First-principles data

compound  symmetry  case  method  remark  result  expt.
Fe3CoPdNi7 intermetallic  Pmm2  -0.75% isotropic strain within the (001) plane  EAM (force field)  -  strain energy 0.588 meV/atom; average in-plane stress (tensile positive) -1.126 GPa  -
sodium bismuth fluoride (NaBiF6)  Fm-3m  -  PBEsol  -  mean electronic dielectric constant ε∞ 1.897; long-wavelength index of refraction (isotropic average) 1.377; signed birefringence (nε − nω) 0.000  -
gallium antimonide (GaSb)  Immm  -  r2SCAN  doubtful: it includes the strain energy of another functional's geometry  ΔEf 0.1 eV/atom  GaSb (F-43m): formation enthalpy -41.9 kJ/mol
hafnium tantalum molybdenum carbide (HfTa2MoC4)  R3m  -  PET-MAD-S 1.6 (machine-learned potential)  -  G_VRH 148.6 GPa; E_VRH 373.4 GPa; c11 448.6 GPa; c12 149.1 GPa; c13 178.7 GPa; c33 393.8 GPa  -
indium aluminum oxide (InAlO3)  R32  -2.25% isotropic strain within the (11-20) plane  PBE  -  electron effective mass 0.26 m0  -
pre-perovskite TiPbO3  I4/m  -  PBE  -  V/N 15 Å3/atom  volume 14.65 Å³/atom (293 K, diffraction)
AlAgSSe  Cc  -1.5% isotropic strain within the (010) plane  HSE06@PBE  -  calculated minimum direct band gap 2.577 eV  -
CoFe intermetallic  Pm-3m  -  PBEsol  -  magnetization M 2.2 μB per atom  net moment 2.42 μB/atom (at room temperature, by vibrating sample magnetometry, on an annealed powder)
S  P3_221  -  HSE06  -  calculated minimum direct band gap 3.186 eV  -
tungsten titanium oxide (WTiO4)  Cmmm  under biaxial strain of +1.5% in the (001) plane, other dimensions fixed  PBEsol  -  mean nearest-neighbour distance 1.996 Å; shortest Ti–neighbor distance in the first coordination shell 1.982 Å; longest Ti bond length in the first coordination shell 2.032 Å  -
anduoite (RuAs2)  -  -  r²SCAN+rVV10  -  elastic Debye temperature θD 492.7 K  -
titanium chromium selenide (TiCrSe3)  R3c  -  PBE  -  density ρ 5.529 g/cc; mean nearest-neighbour distance 2.529 Å; a-axis length 6.331 Å; c 17.48 Å; average distance from the Se site to its 4 nearest neighbors 2.560 Å  -
Sn2Ti2S7Se  P3m1  +1.6% uniaxial strain parallel to [1-100]  PBE+D3(BJ)  doubtful: the cells may differ in a second way, such as a distortion that only some of them made, so their differences needn't come from the stated change  strain energy 1.606 meV/atom; uniaxial tensile stress (negative in compression) 1.754 GPa  -
GaB2As3  Imm2  -  PBE  doubtful  electron effective mass 0.28 m0  -
Sc2AlBi3  P-6m2  -  PET-OMat-S (machine-learned potential)  doubtful: it relaxed to a cell whose proportions differ from the given one's by over 8%  lowest zone-center optical phonon frequency (negative if imaginary) 41.91 1/cm  -
InAlSc3YN6  Pmm2  -0.8% uniaxial strain parallel to [100]  PBEsol  -  calculated minimum direct band gap 0.730 eV  -
Eu6Si5C2  Pmmn  -  PBE+U  -  V/N 25 Å3/atom  -
Ta  Im-3m  -  r2SCAN  -  density of electronic states g(E) within roughly 0.2 eV on either side of the Fermi level 1.259 states/eV per atom; Fermi-surface average of vF 6.199 10⁵ m/s  -
α-NaOH  Cmcm  -  PBE+D3  -  V/N 10 Å3/atom  NaOH (P21/m): volume 10.98 Å³/atom (diffraction)
M'-TaLuO4  P2/c  -  PBEsol  -  ΔEf -3.4 eV/atom  -
WP  P-6m2  -  PBEsol  -  V/N 14 Å3/atom  WP (Pnma): volume 14.39 Å³/atom (diffraction)
WTaS2Te2  Cm  +1% uniaxial strain parallel to [010]  r²SCAN+D3(BJ)  -  a-axis length 13.03 Å; cell length b 3.468 Å; c 5.947 Å; density ρ 8.552 g/cc; mean nearest-neighbour distance 2.531 Å; shortest W–neighbor distance in the first coordination shell 2.422 Å  -
orthorhombic NiMnSi  -  -  MACE-MPA-0 (machine-learned potential)  -  V/N 12 Å3/atom  -
hexagonal WN  P-6m2  -  PBE  -  density of electronic states g(E) within roughly 0.2 eV on either side of the Fermi level 0.519 states/eV per atom; Fermi-surface average of vF 6.978 10⁵ m/s; G_VRH 165.3 GPa; E_VRH 432.3 GPa; c11 641.9 GPa; c12 186.8 GPa  WN (phase not stated): Young's modulus 390 GPa (single crystal)